{"compound": "alpha-nickel(II) sulfide", "space_group": "No. 194", "system": "biaxially strained by +2% in the (0001) plane", "method": "PBEsol", "volume [Å³ per atom]": 13.0, "measured": "unstrained NiS (P63/mmc): volume 13.60 Å³/atom (diffraction)"}